First-principles data

compound	space group	case	functional	remark	result	experimental value
hexagonal-diamond Ge	-	(0001)-plane biaxial strain: -1.2%	GGA-PBEsol	without LO-TO splitting	highest zone-center phonon 298 cm⁻¹	unstrained Ge (4-layer polytype, P63/mmc): highest zone-centre phonon = 299 cm⁻¹ (powder, Raman)
ordered Sn0.375Si0.625	No. 160	(0001)-plane biaxial strain: +2%	GGA-PBE	-	volume 26.8 Å³ per atom	-
Sr2HfTiO6	P4/mmm	-	PBE+U	doubtful: it includes the strain energy of another functional's geometry	energy relative to the Pmm2 order -4.286 meV/atom	-
ordered Sn2.5Ge0.5C2	No. 160	-	GGA-PBEsol	doubtful: the cells may differ in a second way, such as a distortion that only some of them made, so their differences needn't come from the stated change	lattice constant a 3.523 Å; lattice constant c 50.56 Å	-
SiO2	No. 180	pressurized to 5 GPa	GGA-PBE	-	change in volume -3.587 %	-
chalcopyrite CuInSe2	I-42d	+2.25% uniaxial strain along [110]	MACE-MPA-0 (machine-learned potential)	-	volume 25.6 Å³ per atom	unstrained CuInSe2 (I-42d): volume = 24.30 Å³/atom (293 K, diffraction)
NbWVS6	-	sheet	GGA-PBE	-	calculated band gap 0.00 eV	-
zincblende ZnSe	No. 216	uniaxially strained by -1% along [111]	GGA-PBEsol	doubtful	static dielectric constant 10.2	unstrained ZnSe (cubic, F-43m): static permittivity = 9.1 (300 K)
PbSnSTe	No. 123	pressurized to 1 GPa	r2SCAN meta-GGA	-	change in volume -1.969 %	-
CdZnSeTe	No. 160	(10-10)-plane biaxial strain: +2.4%	Stillinger-Weber (force field)	-	energy relative to the unstrained cell 9.080 meV/atom; mean in-plane stress, positive in tension 2.135 GPa	-
alpha-SeBr	-	pressurized to 6 GPa	rev-vdW-DF2	-	calculated band gap 0.35 eV	-
FeB-type TiSi	-	-	GGA-PBE	-	lattice constant a 6.530 Å; lattice constant b 3.648 Å; lattice constant c 5.007 Å; density 4.230 g/cm³; mean distance to the nearest neighbour 2.487 Å; shortest distance from Si to its first shell of neighbours 2.406 Å	a = 6.55, b = 3.64, c = 4.99 Å (published cell of synthetic TiSi, on the paper's own axes), density = 4.32 g/cm³ (orthorhombic, theoretical density)
TiC2O6	No. 21	-	PW91	doubtful	hole mass (harmonic mean over directions) 2.214 m_e	-
Cs2Co2Ga2O7	C2/m	-	PBE+U	-	calculated gap between filled and empty bands at the mesh's k-points, which can be wider than the band gap (0 if under 0.1 eV) 1.77 eV	-
CdCl2	No. 166	+4.5% [1-100]/[0001] shear strain	MACE-MPA-0+D3(BJ) (machine-learned potential)	-	energy relative to the unstrained cell 0.667 meV/atom; shear stress 0.191 GPa	-
Cu3V2Sb4	No. 194	uniaxially strained by -1.5% along [1-100]	GGA-PBEsol	-	density of states within about 0.4 eV of the Fermi level 0.452 states/eV per atom; energy relative to the unstrained cell 2.254 meV/atom; uniaxial stress, positive in tension -2.582 GPa	-
GeSe	-	2D form	GGA-PBE	-	ionization energy 4.58 eV	-
KTlAl2H8	No. 65	-	HSE06 hybrid DFT	-	calculated band gap 2.14 eV	-
PbSnPBi	No. 160	-	revPBE+D3(BJ)	-	formation energy 0.23 eV per atom	-
Sb2Se3	No. 62	uniaxially strained by +0.75% along [010]	GLLB-SC	-	hole mass (harmonic mean over directions) 0.475 m_e	-
ZrVSiGe	Pm	-	GGA-PBEsol	-	density of states within about 0.2 eV of the Fermi level 0.695 states/eV per atom	-
defect chalcopyrite ZnGa2Se4	I-4	+3% biaxial strain in the (001) plane	GGA-PBE	-	calculated smallest direct gap 1.235 eV	unstrained ZnGa2Se4 (defect chalcopyrite, I-4): band gap = 2.2 eV (298 K, approximate)
NaCrO2	No. 12	+3% biaxial strain parallel to (001), zero out-of-plane strain	mBJ	-	hole mass (harmonic mean over directions) 2.916 m_e; largest spin moment on one atom 2.730 μB	-
Al6Sb5As	Pm	-	HSE06@PBE	-	calculated smallest direct gap 1.353 eV	-